Simulation summary

We ran DFT-PBEsol on YMn₂SnSi (I4mm, tetragonal) (-1% uniaxial strain along [110]) and found that its unit cell dimension a is 3.918 Å, its lattice parameter c is 11.26 Å, its theoretical density is 6.642 g cm⁻³, its average nearest-neighbor distance is 2.516 Å, its minimum distance from Si to its nearest neighbors is 2.332 Å and its longest Si bond length in the first coordination shell is 2.332 Å.

When Bi₃SbSeTe₅ (Pm, monoclinic) is calculated with HSE06+D3, the unit cell dimension a is 7.459 Å, the b is 4.305 Å, the lattice parameter c is 10.57 Å, the theoretical density is 7.373 g cm⁻³, the average nearest-neighbor distance is 3.014 Å and the lattice angle β of the conventional cell is 103.6 °.

When Cs₃ReO₄ (I4̄2m, tetragonal) is calculated with DFT-HSE06, the unit cell dimension a is 6.760 Å, the theoretical density is 5.480 g cm⁻³ and the average nearest-neighbor distance is 2.268 Å.

Experiment gives unstrained SiSe2 (phase not stated) a density of 3.665 g/cm³. When silicon diselenide (P3̄m1, trigonal) (+2.25% biaxial strain in the (0001) plane) is calculated with HSE06+D3, the unit cell dimension a is 3.536 Å, the lattice parameter c is 6.189 Å, the theoretical density is 4.610 g cm⁻³, the average nearest-neighbor distance is 2.471 Å, the minimum distance from Se to its nearest neighbors is 2.471 Å and the longest Se bond length in the first coordination shell is 2.471 Å.

Measurements on HgCN2 (P21/c) find a = 5.552 Å (diffraction by Liu et al., on the paper's own axes). We ran r2SCAN+rVV10 on mercury(II) cyanamide (P2₁/c, monoclinic) (at 2 GPa) and found that its unit cell dimension a is 5.437 Å, its b is 6.998 Å, its lattice parameter c is 6.464 Å, its theoretical density is 6.929 g cm⁻³, its average nearest-neighbor distance is 1.442 Å and its minimum distance from Hg to its nearest neighbors is 2.109 Å.

When Ni₇Zn (Fm3̄m, cubic) is calculated with DFT-PBEsol, the unit cell dimension a is 6.974 Å, the theoretical density is 9.325 g cm⁻³ and the average nearest-neighbor distance is 2.466 Å.

When MgMnSi (P4/nmm) (+2.4% uniaxial strain along [001]) is calculated with DFT-PBEsol, the unit cell dimension a is 3.766 Å, the lattice parameter c is 6.478 Å, the theoretical density is 3.880 g cm⁻³, the average nearest-neighbor distance is 2.503 Å, the minimum distance from Si to its nearest neighbors is 2.371 Å and the longest Si bond length in the first coordination shell is 2.371 Å.

When unstrained Hf4N3 (ζ, R-3m) is measured, a = 3.214, c = 31.12 Å (X-ray powder diffraction). When Hf₄N₃ (R3̄m, rhombohedral) (+1.5% biaxial strain in the (0001) plane) is calculated with DFT-r2SCAN, the unit cell dimension a is 3.251 Å, the lattice parameter c is 30.73 Å, the theoretical density is 13.38 g cm⁻³, the average nearest-neighbor distance is 2.260 Å, the minimum distance from N to its nearest neighbors is 2.234 Å and the longest N bond length in the first coordination shell is 2.300 Å.

We ran DFT-r2SCAN on Ti2NbCu12 (I4/m) and found that its unit cell dimension a is 5.729 Å, its lattice parameter c is 11.42 Å, its theoretical density is 8.425 g cm⁻³, its average nearest-neighbor distance is 2.524 Å, its minimum distance from Cu to its nearest neighbors is 2.504 Å and its longest Cu bond length in the first coordination shell is 2.697 Å.

When Tl2AgSb (Amm2) (at 2 GPa) is calculated with DFT-r2SCAN, the unit cell dimension a is 4.720 Å, the b is 5.895 Å, the lattice parameter c is 7.925 Å, the theoretical density is 9.614 g cm⁻³, the average nearest-neighbor distance is 2.860 Å and the minimum distance from Sb to its nearest neighbors is 2.746 Å.

When Ga₆TeSe₂S₃ (P3m1, trigonal) is calculated with HSE06+D3, the unit cell dimension a is 3.727 Å, the lattice parameter c is 24.32 Å, the theoretical density is 4.541 g cm⁻³, the average nearest-neighbor distance is 2.418 Å, the minimum distance from Te to its nearest neighbors is 2.576 Å and the longest Te bond length in the first coordination shell is 2.576 Å.

We ran HSE06+D3 on GeCl3F3Si (C2/m) (at 1 GPa) and found that its unit cell dimension a is 12.85 Å, its b is 9.341 Å, its lattice parameter c is 5.956 Å, its theoretical density is 2.458 g cm⁻³, its average nearest-neighbor distance is 1.859 Å and its minimum distance from Si to its nearest neighbors is 2.001 Å.

We ran DFT-r2SCAN on ZrIr₈ (I4/mmm, tetragonal) and found that its unit cell dimension a is 8.293 Å, its lattice parameter c is 3.902 Å, its theoretical density is 20.16 g cm⁻³ and its average nearest-neighbor distance is 2.731 Å.

We ran DFT-HSE06 on CsICl6 (R-3) and found that its unit cell dimension a is 10.16 Å, its lattice parameter c is 9.134 Å, its theoretical density is 2.885 g cm⁻³, its average nearest-neighbor distance is 2.624 Å, its minimum distance from Cl to its nearest neighbors is 2.470 Å and its longest Cl bond length in the first coordination shell is 2.470 Å.

When In₂Sc₃GaN₆ (Pm, monoclinic) is calculated with DFT-r2SCAN, the unit cell dimension a is 5.566 Å, the b is 3.204 Å, the lattice parameter c is 7.791 Å, the theoretical density is 6.195 g cm⁻³, the average nearest-neighbor distance is 2.220 Å and the lattice angle β of the conventional cell is 90.42 °.

When DyGdNi₂ (Pm, monoclinic) is calculated with PBE+U, the unit cell dimension a is 5.462 Å, the b is 4.178 Å, the lattice parameter c is 10.72 Å and the lattice angle β of the conventional cell is 97.20 °.

We ran DFT-PBEsol on Fe7Pt2Co5 (P4/mmm) (at 12 GPa) and found that its unit cell dimension a is 2.677 Å, its lattice parameter c is 21.69 Å, its theoretical density is 11.49 g cm⁻³, its average nearest-neighbor distance is 2.410 Å, its minimum distance from Pt to its nearest neighbors is 2.618 Å and its longest Pt bond length in the first coordination shell is 2.677 Å.

We ran DFT-r2SCAN on In₈Al₂P₈BiSb (Pm, monoclinic) (-1% biaxial strain in the (010) plane) and found that its unit cell dimension a is 7.237 Å, its b is 4.265 Å, its lattice parameter c is 17.18 Å, its theoretical density is 4.904 g cm⁻³, its average nearest-neighbor distance is 2.511 Å and its minimum distance from Bi to its nearest neighbors is 2.648 Å.

When V₉Nb₂ (C2/m, monoclinic) (at 9 GPa) is calculated with DFT-r2SCAN, the unit cell dimension a is 14.15 Å, the b is 4.211 Å, the lattice parameter c is 5.012 Å, the theoretical density is 7.167 g cm⁻³, the average nearest-neighbor distance is 2.551 Å and the minimum distance from Nb to its nearest neighbors is 2.613 Å.

When Zr₈V (I4/mmm, tetragonal) (+3% biaxial strain in the (001) plane) is calculated with DFT-r2SCAN, the unit cell dimension a is 11.45 Å, the lattice parameter c is 3.108 Å, the theoretical density is 6.368 g cm⁻³, the average nearest-neighbor distance is 3.010 Å, the minimum distance from Zr to its nearest neighbors is 2.932 Å and the longest Zr bond length in the first coordination shell is 3.516 Å.

Experimentally, MoF6 (orthorhombic, Pnma) at ambient pressure has a density of 3.27 g/cm³ (237 K). We ran HSE06+D3 on MoF6 (Im-3m) (at 6 GPa) and found that its unit cell dimension a is 5.891 Å, its theoretical density is 3.411 g cm⁻³ and its average nearest-neighbor distance is 1.807 Å.

We ran DFT-PBEsol on ZrCo6Ge4Si2 (P-6m2) and found that its unit cell dimension a is 4.948 Å, its lattice parameter c is 7.602 Å, its theoretical density is 8.153 g cm⁻³ and its average nearest-neighbor distance is 2.398 Å.

When Zr₂FeIr₂CoAl₂ (P4̄m2, tetragonal) (+1.5% uniaxial strain along [001]) is calculated with DFT-PBEsol, the unit cell dimension a is 4.330 Å, the lattice parameter c is 6.265 Å, the theoretical density is 10.40 g cm⁻³, the average nearest-neighbor distance is 2.671 Å, the minimum distance from Fe to its nearest neighbors is 2.670 Å and the longest Fe bond length in the first coordination shell is 2.671 Å.

We ran DFT-r2SCAN on AgScInAl (Pmmm, orthorhombic) (+1.5% uniaxial strain along [010]) and found that its unit cell dimension a is 4.314 Å, its b is 4.231 Å, its lattice parameter c is 4.269 Å, its theoretical density is 6.279 g cm⁻³, its average nearest-neighbor distance is 3.005 Å and its minimum distance from Ag to its nearest neighbors is 3.005 Å.